{"compound": "Cs7GdO5", "space_group": "P1, no. 1", "method": "r2SCAN", "volume [Å³ per atom]": 29}
{"compound": "⅔ NC + ⅓ P on the C face of 3C-SiC(111)", "method": "PBEsol", "grafting energy [eV per site]": 0.650}
{"compound": "CsPb4LaF12", "space_group": "C2, no. 5", "method": "r2SCAN", "formation energy [eV per atom]": -3.0}
{"compound": "SrTiO3", "space_group": "Cmcm, no. 63", "system": "(010) facet", "expt.": "SrTiO3 (cubic perovskite, Pm-3m): ionisation energy 7.5 eV ((001) face, photoelectron spectroscopy)", "method": "r2SCAN+rVV10", "ionization energy [eV]": 3.6}
{"compound": "CrNiSi2", "space_group": "P2_1, no. 4", "method": "r2SCAN", "largest atomic moment [μB]": 0.37, "magnetisation [T]": 0.00, "size of the spin polarisation at Fermi level [%]": 0.0, "lead of parallel spins over the best other order [meV per magnetic atom]": -45.4}
{"compound": "NiAs-type BaO", "space_group": "P6_3/mmc, no. 194", "expt.": "BaO (Fm-3m): cohesive energy 233.3 kcal/mol (experimental atomization energy per formula unit); BaO (rock salt, Fm-3m): density 6.001 g/cm³ (296 K, X-ray density)", "method": "r2SCAN", "density [g/cm³]": 6.20, "energy above competing phases [meV/atom]": 15, "cohesive energy [eV/atom]": 5.18}
{"compound": "SiO2 with the STF topology at 310 K and 2.2 bar", "system": "Xe alone", "method": "VASP (rev-vdW-DF2)", "heat of adsorption [kJ/mol]": 26.5, "barrier through the crystal [RT]": 1.42}
{"compound": "Ba2MgMoO6", "space_group": "Fm-3m, no. 225", "expt.": "band gap 2.7 eV (powder, diffuse reflectance)", "method": "HSE06", "computed band gap [eV]": 3.5}
{"compound": "equimolar H/NC/SiH3 monolayer on the carbon face of cubic SiC(111) under a strain of +2.6%", "method": "PBEsol", "remark": "counted from the hydrogen-terminated face", "added surface stress [N/m]": -0.623}
{"compound": "BaGd2O4", "space_group": "Pnma, no. 62", "system": "O self-interstitial (O_i)", "method": "r2SCAN", "binding energy of one added O atom [eV]": -0.19, "volume that one added O atom takes up [Å³]": 8.3, "change of the cell's net moment with one O atom added [μB]": 0.00}
{"compound": "LuPS4", "space_group": "P-1, no. 2", "system": "(001) facet", "method": "r2SCAN+rVV10", "surface energy [J/m²]": 0.1}
{"compound": "ThGa2", "space_group": "P4/nmm, no. 129", "system": "(112) facet", "method": "PBE", "work function [eV]": 3.6}
{"compound": "LiLa2Mg3", "space_group": "P4_332, no. 212", "method": "r2SCAN", "magnetic moment [μB per atom]": 0.0}
{"compound": "H in Mo (c_Ti = 10000 ppm, T = 150 °C)", "method": "VASP (PBEsol)", "migration barrier [eV]": 0.112, "trap's binding energy [eV]": 0.204, "log10 of the apparent D in m²/s": -9.573}
{"compound": "CsCaP", "space_group": "P6_3/mmc, no. 194", "method": "HSE06", "computed band gap [eV]": 1.1}
{"compound": "sulvanite-type Cu3TaSe4", "method": "HSE06", "computed least direct gap [eV]": 2.98}